* PbAs2O6 (P-31m): DFT (PBEsol) elastic stiffness constant C33 149.2 GPa, elastic stiffness constant C44 45.98 GPa, VRH Poisson's ratio 0.296, polycrystalline longitudinal elastic wave velocity v_l 5.566 km s⁻¹, transverse elastic wave velocity in the polycrystal 2.994 km s⁻¹, Θ_D (elastic) 425.6 K
* W₂MoO₉ (P-3m1, #164), [0001] axis strained uniaxially by -0.8%: HSE06@PBE theoretical E_gap 1.9 eV
* In₃GaSe₂S₂ (P3m1, #156), (0001) biaxial strain, ε = -3%: PET-MAD-S 1.6+D3(BJ) (machine-learned potential) ΔE vs. the undeformed cell 16.23 meV per atom, mean biaxial stress (tension positive) -3.481 GPa
* Na₂TiO₃ (Immm, #71): DFT (PBE) theoretical E_gap 1.4 eV
* InGaAlN3 (P3m1), +0.75% biaxial strain in the (0001) plane: DFT (PBE) ΔE vs. the undeformed cell 1.228 meV per atom, mean biaxial stress (tension positive) 2.379 GPa
* PbV₃O₇ (P2₁/m, #11): r2SCAN meta-GGA largest atomic spin magnetic moment 1.160 μB
* Hf₂TiNbN₄ (Pmmm, #47), (100) biaxial strain, ε = -2%: PET-OMat-S (machine-learned potential) atomic volume 11 A^3/atom
* Cu₂MnSn (Ama2, #40), [100] axis strained uniaxially by +0.5%: DFT (PBEsol) (remark: not the ground state) atomic volume 14 A^3/atom [measured: unstrained Cu2MnSn (Fm-3m): volume 14.72 Å³/atom (diffraction)]
* Hf₂SnO₆ (C2, #5): PBE+SOC theoretical E_g^dir 3.700 eV
* SnSi₃O₈ (P3, #143), (0001) biaxial strain, ε = -3%: PET-OMAD-S (machine-learned potential) ΔE vs. the undeformed cell 5.339 meV per atom, mean biaxial stress (tension positive) -1.777 GPa
* AlB₅N₄P₂ (Amm2, #38): DFT-LDA theoretical E_gap 0.0 eV
* Ga₂AlP₃ (Cc, #9): GFN1-xTB (tight binding) atomic volume 22 A^3/atom
* zinc-blende CdTe (F-43m), +3% biaxial strain in the (111) plane, other dimensions held: DFT (PBEsol) ΔE vs. the undeformed cell 16.58 meV per atom, mean biaxial stress (tension positive) 2.561 GPa
* KTiPCl (R3m, #160), [0001] axis strained uniaxially by -4.5%: DFT (PBE) density of states within about 0.2 eV of the Fermi energy 0.488 states/eV per atom, mean magnitude of the group velocity on the Fermi surface 0.911 10⁵ m/s, spin polarization P close to the Fermi level 96.14 %, largest atomic spin magnetic moment 0.687 μB
* CuCd (Fd-3m, #227): DFT (PBE) density of states within about 0.2 eV of the Fermi energy 0.260 states/eV per atom, mean magnitude of the group velocity on the Fermi surface 13.75 10⁵ m/s
* Ge₅Si₉ (R3m, #160), [0001] axis strained uniaxially by +1.5%: GFN1-xTB (tight binding) electron band mass 0.34 m₀